Calculated properties

When Sr2SiO4 [I4/mmm] is calculated with r2SCAN, the formation energy is -3.10 eV per atom. As measured, Sr2SiO4 (phase not stated) has a formation enthalpy of -2304.5 kJ/mol, or -3.4121 eV/atom (298 K).
When ordered VS$_{1.5}$Te$_{0.5}$ [P3m1] is calculated with HSE06, the calculated electronic band gap is 0.00 eV.
We ran HSE06 on Mg$_{2}$ZrTi$_{3}$O$_{10}$ [Cm] and found that its crystallographic density D$_{x}$ is 3.899 g/cm³, its average nearest-neighbor distance is 1.909 angstrom, its unit-cell edge length a is 9.869 angstrom, its length of lattice vector b is 3.790 angstrom, its c-axis lattice parameter is 10.10 angstrom and its angle β between the conventional lattice vectors a and c is 91.17 deg.
When γ2′-CdAu is calculated with PET-OMat-S (machine-learned potential), the volume is 19.4 A^3/atom. In the lab, it shows a volume of 18.27 Å³/atom (diffraction).
When CsKPdCl4 [Pmmm] (-3% biaxial strain in the (001) plane) is calculated with r2SCAN, the lowest zone-center optical phonon frequency (negative if imaginary) is 56.35 cm⁻¹, the average ε$_{∞}$ is 2.668 and the zero-frequency electronic refractive index (directional average) is 1.633.
When Zr$_{2}$N$_{2}$O [I4/mmm] is calculated with r2SCAN, the VRH shear modulus G is 40.41 GPa, the Hill-averaged Young's modulus is 111.7 GPa, the elastic constant C$_{11}$ is 192.1 GPa, the elastic constant C$_{12}$ is 133.1 GPa and the elastic constant C$_{13}$ is 126.7 GPa.
We ran PBEsol on ordered CdS$_{0.5}$Se$_{0.5}$ [I4$_{1}$/amd] and found that its lowest zone-center optical phonon frequency (negative if imaginary) is 46.33 cm⁻¹.
We ran r2SCAN on LaIn$_{2}$BiTe$_{4}$ [P2/m] (ε$_{biax}$ = +2.4% in the (001) plane) and found that its longest Te bond length in the first coordination shell is 3.423 angstrom and its out-of-plane strain ε$_{⊥}$ for the (001) orientation is -2.772 %.
When In$_{2}$GaAlSb$_{4}$ [Cm] is calculated with PET-OMAD-S (machine-learned potential), the bulk modulus is 45 GPa.
We ran r2SCAN+rVV10 on PbZnS2 [Pmn21] (at 4 GPa) and found that its calculated direct band gap is 1.803 eV.
We ran PBEsol on B5N3PAs [Imm2] (remark: without LO-TO splitting) and found that its highest optical phonon frequency at Γ is 1021 cm⁻¹.
When FrYSe$_{2}$ [R$\bar{3}$m] (+1.6% strain along the [11$\bar{2}$0] axis, no transverse cell relaxation) is calculated with ωB97X, the calculated direct band gap is 7.086 eV.